Simulation summary

B3LYP run on Ruddlesden-Popper strontium orthotitanate, -1.5% biaxial strain in the (100) plane finished: calculated band-gap energy = 3.81 eV; vs observed: unstrained Sr2TiO4 (I4/mmm): band gap 3.25 eV (powder, photoelectrochemical photocurrent spectrum)
LDA run on AlGa2PAs2 (space group P3m1), -0.75% biaxial strain in the (11-20) plane finished: mean atomic volume = 21.2 Å³/atom